Simulation summary

Na₂SiN₂ (Ibam, No. 72) by HSE06 -> calculated bandgap energy 3.65 eV
Cs₃CuS₂ (R3̄c, No. 167) by r2SCAN+rVV10 -> calculated bandgap energy 2.23 eV
BiF3 (Fm-3m) by r2SCAN -> calculated bandgap energy 4.81 eV
CsMgF3 (R-3m) by HSE06 -> calculated bandgap energy 9.12 eV
defect chalcopyrite CdGa₂Se₄ by r2SCANh -> calculated bandgap energy 2.52 eV [lab value: band gap 2.47 eV (powder, 295 K, diffuse reflectance)]
Rb₂LiTlF₆ (Fm3̄m, No. 225) by HSE06 -> calculated bandgap energy 5.50 eV
CoVCl₆ (R3̄, No. 148) by r2SCAN+U+rVV10 -> calculated bandgap energy 0.92 eV
LuCoTe (F4̄3m, No. 216) by HSE06 -> calculated bandgap energy 1.21 eV
YPtP (P6₃/mmc, No. 194) by r2SCAN -> calculated bandgap energy 0.00 eV
RbMg₂AlSe₄ (Ama2, No. 40) by HSEsol -> calculated bandgap energy 3.50 eV
Li₂AlCrO₄ (R3̄m, No. 166) by HSE06 -> calculated bandgap energy 5.18 eV
Y2AuIn (Fm-3m) by r2SCAN -> calculated bandgap energy 0.00 eV